{"compound": "A15 vanadium-gallium", "system": "AFM stacking of FM (111) layers", "method": "PBE", "mean atomic volume [Å3/atom]": 14}
{"compound": "A15 PtV3", "space_group": "Pm-3n", "system": "+3% [001] uniaxial strain", "method": "PBE", "mean atomic volume [Å3/atom]": 14, "measured": "unstrained PtV3 (Pm-3n): volume 13.89 Å³/atom (diffraction)"}
{"compound": "HIV", "space_group": "P63/mmc", "system": "pressurized to 6 GPa", "method": "MACE-MPA-0 (machine-learned potential)", "mean atomic volume [Å3/atom]": 20}
{"compound": "C6GeSi5", "space_group": "P3m1", "system": "-3% [11-20] uniaxial strain", "method": "GFN1-xTB (tight binding)", "mean atomic volume [Å3/atom]": 11}
{"compound": "Ti4C3 (titanium carbide)", "space_group": "R3m", "method": "MACE-MPA-0 (machine-learned potential)", "mean atomic volume [Å3/atom]": 12}
{"compound": "HfTa5C6", "space_group": "C2/m", "method": "SevenNet-0 (machine-learned potential)", "mean atomic volume [Å3/atom]": 11}
{"compound": "K2NaAlF6", "space_group": "Fm-3m", "method": "PET-MAD-S 1.6 (machine-learned potential)", "mean atomic volume [Å3/atom]": 13, "measured": "volume 13.36 Å³/atom (diffraction)"}
{"compound": "ordered Ta0.5Nb0.5WC2", "space_group": "P2/m", "system": "-0.5% isotropic strain within the (100) plane", "method": "PBE", "mean atomic volume [Å3/atom]": 11}
{"compound": "CuPt-ordered InP0.5As0.5", "system": "-0.5% [0001] uniaxial strain", "method": "PET-OMAD-S (machine-learned potential)", "mean atomic volume [Å3/atom]": 27}
{"compound": "rutile germania", "system": "pressurized to 5 GPa", "method": "LDA", "mean atomic volume [Å3/atom]": 9, "measured": "GeO2 (P42/mnm) at ambient pressure: volume 9.22 Å³/atom (diffraction)"}
{"compound": "AlTaO4 (aluminium tantalate)", "space_group": "Cmc21", "method": "PBE", "mean atomic volume [Å3/atom]": 12, "measured": "AlTaO4 (C2/m): volume 11.73 Å³/atom (diffraction)"}
{"compound": "B2 CoTi", "space_group": "Pm-3m", "method": "EAM (force field)", "mean atomic volume [Å3/atom]": 14}
{"compound": "FeSi-type ruthenium monosilicide", "space_group": "P213", "system": "+1.5% isotropic strain within the (110) plane", "method": "RPBE", "mean atomic volume [Å3/atom]": 14}
{"compound": "CGeSi4Sn2", "space_group": "Cm", "system": "-0.75% isotropic strain within the (001) plane", "method": "PBEsol", "mean atomic volume [Å3/atom]": 20}
{"compound": "CoZnTe2 (cobalt zinc telluride)", "space_group": "P-4m2", "method": "PBEsol", "mean atomic volume [Å3/atom]": 25}
{"compound": "rock-salt aluminium phosphide", "method": "GFN1-xTB (tight binding)", "mean atomic volume [Å3/atom]": 17}
{"compound": "cubic HfO2", "space_group": "Fm-3m", "method": "PBE", "mean atomic volume [Å3/atom]": 11, "measured": "volume 11.15 Å³/atom (diffraction)"}
{"compound": "SnTaTe4", "space_group": "P-6m2", "method": "optB88-vdW", "mean atomic volume [Å3/atom]": 31}
{"compound": "WMoO6", "space_group": "P21/m", "system": "+1% biaxial strain in the (001) plane", "method": "LDA", "mean atomic volume [Å3/atom]": 14}
{"compound": "Ni", "space_group": "Fm-3m", "method": "r2SCAN", "mean atomic volume [Å3/atom]": 11, "measured": "volume 10.94 Å³/atom (diffraction)"}
{"compound": "ordered Hf0.25Zr0.75C", "space_group": "Pm-3m", "system": "+2% [111] uniaxial strain", "method": "SevenNet-0 (machine-learned potential)", "mean atomic volume [Å3/atom]": 13}
{"compound": "intermetallic LiMg2Hg", "space_group": "Fm-3m", "method": "PET-OMAD-S (machine-learned potential)", "mean atomic volume [Å3/atom]": 19}
{"compound": "Pd2TeSeS2", "space_group": "P21", "system": "at 8 GPa", "method": "rVV10", "mean atomic volume [Å3/atom]": 19}
{"compound": "Ge6S5Se", "space_group": "P-3m1", "method": "PBE", "mean atomic volume [Å3/atom]": 20}
{"compound": "GeC (germanium carbide)", "space_group": "P63/mmc", "method": "r2SCAN+rVV10", "mean atomic volume [Å3/atom]": 16}
{"compound": "Ge3Si3N8", "space_group": "P-6", "system": "+2% biaxial strain in the (0001) plane", "method": "PET-OMAD-S (machine-learned potential)", "mean atomic volume [Å3/atom]": 12}
{"compound": "CO2 (carbon dioxide)", "space_group": "P63/mmc", "method": "PBEsol", "mean atomic volume [Å3/atom]": 10, "measured": "CO2 (Pa-3): volume 14.82 Å³/atom (150 K, diffraction)"}
{"compound": "3R-MoSSe", "space_group": "R3m", "system": "-2% uniaxial strain along [11-20]", "method": "MACE-MPA-0+D3(BJ) (machine-learned potential)", "mean atomic volume [Å3/atom]": 18}
{"compound": "TaN (tantalum mononitride)", "space_group": "P63/mmc", "system": "-3% isotropic strain within the (0001) plane", "method": "r2SCAN+rVV10", "mean atomic volume [Å3/atom]": 10, "measured": "unstrained TaN (P63/mmc): volume 9.89 Å³/atom (diffraction)"}
{"compound": "CGeSiSn", "space_group": "Pmm2", "system": "pressurized to 8 GPa", "method": "r2SCAN", "mean atomic volume [Å3/atom]": 17}
{"compound": "PI3 (phosphorus triiodide)", "space_group": "R-3", "system": "-0.5% [1-100] uniaxial strain", "method": "LDA", "remark": "doubtful: this method may have relaxed the cell to another structure than the given one", "mean atomic volume [Å3/atom]": 33}
{"compound": "ordered Hf0.25Zr0.75Se2", "space_group": "C2/m", "method": "SevenNet-l3i5 (machine-learned potential)", "remark": "doubtful: it relaxed to a cell whose proportions differ from the given one's by over 8%", "mean atomic volume [Å3/atom]": 23}